DFT results

Compound  Symmetry  System  Theory  Volume [Å³/atom]  experiment
InFe3O6  R3  +3% biaxial strain in the (0001) plane  PET-OMat-S (machine-learned potential)  12  -
Li2TiO3  C2/c  -  MACE-MPA-0 (machine-learned potential)  9  -
Sn3GeSi2N8  C2  +0.8% uniaxial strain along [010]  DFT-PBE  13  -
Ba4SbNbS8  C2/m, monoclinic  +1.2% uniaxial strain along [010]  DFT-PBE  28  -
2H-CuInO2  -  -1.2% biaxial strain in the (0001) plane  r2SCAN+rVV10  13  unstrained CuInO2 (R-3m): volume = 13.60 Å³/atom (diffraction)
cubic BaFeO3  Pm-3m, cubic  -  MS2  12  BaFeO3 (R3m): volume = 13.08 Å³/atom (293 K, diffraction)
Heusler TiCo2Mn  -  -  DFT-PBE  12  -
GaBNP  P-6m2, hexagonal  +0.5% biaxial strain in the (0001) plane  PBE+D3(BJ)  16  -
FeAl  Pm-3m, cubic  +1% biaxial strain in the (001) plane  DFT-PBE  12  unstrained FeAl (Pm-3m): volume = 12.32 Å³/atom (diffraction)
epsilon-Ti2N  P42/mnm  -3% uniaxial strain along [100]  DFT-PBE  12  unstrained Ti2N (P42/mnm): volume = 12.37 Å³/atom (diffraction)
SiC  Imm2, orthorhombic  -4.5% biaxial strain in the (001) plane  PET-OMat-S (machine-learned potential)  10  unstrained SiC (24-layer polytype, R3m): volume = 10.37 Å³/atom (diffraction)
Cd3B2Pb3C2  P-6m2, hexagonal  -  DFT-PBE  20  -
NbMn2  P63/mmc  -  PET-OMat-S (machine-learned potential)  13  -
BVSi2  R3m, rhombohedral  at 8 GPa  DFT-PBE  12  -
Mo  -  -  DFT-PBE  16  volume = 15.58 Å³/atom (diffraction)
Zr2N2O  P1  -1.5% uniaxial strain along [001]  DFT-PBE  13  -
Tl2LiInCl6  P4/mmm, tetragonal  -  DFT-PBEsol  26  -
ordered Sr2AlTa0.5Nb0.5O6  I4/mmm, tetragonal  -  MACE-MPA-0 (machine-learned potential)  12  -
GaN  -  -  GFN1-xTB (tight binding)  13  volume = 11.52 Å³/atom (diffraction)
Co15Al4  P4/mmm, tetragonal  -1% biaxial strain in the (001) plane  SevenNet-l3i5 (machine-learned potential)  12  -
ordered Cd0.25Zn0.75S0.5Te0.5  Cmm2, orthorhombic  +2% biaxial strain in the (010) plane  DFT-PBEsol  25  -
LaMn2Li3  P6/mmm, hexagonal  +2.4% uniaxial strain along [1-100]  PET-OMat-S (machine-learned potential)  20  -
Pb2HfRuO6  P4/mmm, tetragonal  at 5 GPa  MACE-MPA-0 (machine-learned potential)  13  -
AuCuSnBi  P3m1  +1% biaxial strain in the (11-20) plane  DFT (r2SCAN)  22  -
CoFe  Fd-3m, cubic  -  DFT-PBE  11  CoFe (Pm-3m): volume = 11.66 Å³/atom (diffraction)
RuW2NbO8  Cmmm, orthorhombic  at 9 GPa  DFT-PBE  11  -
Ge5Si  P3m1, trigonal  -  GFN1-xTB (tight binding)  24  -
BaPbSn2O6  P4/mmm  -  MACE-MPA-0 (machine-learned potential)  14  -
In4SiO8  C2/m  at 3 GPa  MACE-MPA-0 (machine-learned potential)  13  -
warwickite-type MgFeBO4  -  -  PBE+U  10  -
ordered TiSi0.75Ge0.25  Pmmm, orthorhombic  -1% biaxial strain in the (010) plane  PET-OMat-S (machine-learned potential)  15  -
Mn2Co2N  Cmmm, orthorhombic  +0.5% uniaxial strain along [100]  PET-OMat-S (machine-learned potential)  10  -